DFT results

Co3Rh5 (No. 123)
functional: HSE06
net spin moment: 1.50 μB/atom

FePd2Cu (No. 139), ↑↓↑↓ spin order
functional: WC
net spin moment: 0.00 μB/atom

Nb3Co2Rh (No. 8), at a pressure of 6 GPa
functional: PBEsol
calculated band gap: 0.00 eV

KLaHfTiO6 (No. 216)
functional: MACE-MPA-0 (machine-learned potential)
cell volume per atom: 13.0 Å³ per atom

Ga2PSb (No. 156), ordered, space group P3m1, 50% unlike pairs
functional: r2SCAN
cell parameter a: 4.084 angstrom
lattice parameter c: 13.52 angstrom
calculated density: 4.970 g/cm³
mean nearest-neighbor separation: 2.443 angstrom

RhLiZnGa (Pm), +0.75% uniaxial strain along [001]
functional: MVS
density of electronic states g(E) within roughly 0.2 eV on either side of the Fermi level: 0.268 states/eV per atom

NaCl-type SnTe
functional: HSE06
calculated minimum vertical band gap: 0.244 eV
lab value: band gap 0.2 eV

ErAlB2O6 (R-3)
functional: HSE06
highest spin moment of any atom: 2.952 Bohr magnetons

Ga2Al4N5As (No. 156)
functional: LDA
calculated band gap: 0.00 eV

Cd4S2SeTe (No. 156), -1% strain applied along the [0001] axis
functional: AM05
energy relative to the unstrained structure: 0.507 meV/atom
uniaxial normal stress (compression negative): -0.566 GPa

LiLu2NbO6 (No. 14), (010) in-plane biaxial strain of -0.8%
functional: PBEsol
remark: doubtful
hole effective mass (harmonic mean over directions): 2.744 m0

Y2BiSe (Fd-3m)
functional: PET-OMat-S (machine-learned potential)
cell volume per atom: 27.8 Å³ per atom

inverse trirutile WV2O6, [100] axis strained by +1.5%, remaining dimensions unchanged
functional: r2SCAN
density of electronic states g(E) within roughly 0.4 eV on either side of the Fermi level: 0.359 states/eV per atom
spin polarisation in the vicinity of the Fermi level: 99.35 %
highest spin moment of any atom: 1.583 Bohr magnetons
energy relative to the unstrained structure: 2.259 meV/atom
uniaxial normal stress (compression negative): 4.510 GPa
lab value: unstrained WV2O6 (P42/mnm): ordered moment 0.9 μB (for V, neutron powder diffraction)

TiNb2WCo2 (I4mm), +3% biaxial strain in the (001) plane, other dimensions held
functional: HSE06
calculated band gap: 0.00 eV

Ge2S3Se (No. 6)
functional: N12
remark: doubtful: the gap is so narrow that the bands may be inverted
hole effective mass (harmonic mean over directions): 0.537 m0

Zr3Pd3Al2Ga (No. 38)
functional: LDA
remark: doubtful: it includes the strain energy of another functional's geometry
heat of formation: -0.81 eV per atom

Au3Sn (No. 225)
functional: HSE06
heat of formation: -0.01 eV per atom

CrMn8 (No. 139)
functional: PBEsol
density of electronic states g(E) within roughly 0.2 eV on either side of the Fermi level: 1.348 states/eV per atom

CsUZrTe5 (No. 51), sheared by +1.5% between the [001] and [010] axes
functional: PBEsol+SOC
remark: doubtful
net spin moment: 0.17 μB/atom

delafossite CuGaO2 (R-3m)
functional: PBEsol
electron effective mass: 0.47 m0

ZnIn4P4O (No. 160)
functional: r2SCAN
remark: doubtful: the gap is so narrow that the bands may be inverted
electron effective mass: 0.06 m0

VMn2Ge (No. 123), constrained to the VMn2Si lattice
functional: PBEsol
mean nearest-neighbor separation: 2.428 angstrom
mean Ge-site bond distance (CN = 8): 2.428 angstrom

Ca2Pd6Ga (C2/m)
functional: r2SCAN
cell parameter a: 9.709 angstrom
b: 5.663 angstrom
lattice parameter c: 6.106 angstrom
calculated density: 8.061 g/cm³
mean nearest-neighbor separation: 2.587 angstrom
conventional-cell β: 104.6 deg

Ca3ZnO (No. 221), (110) in-plane biaxial strain of -2%
functional: BEEF-vdW
calculated band gap: 0.00 eV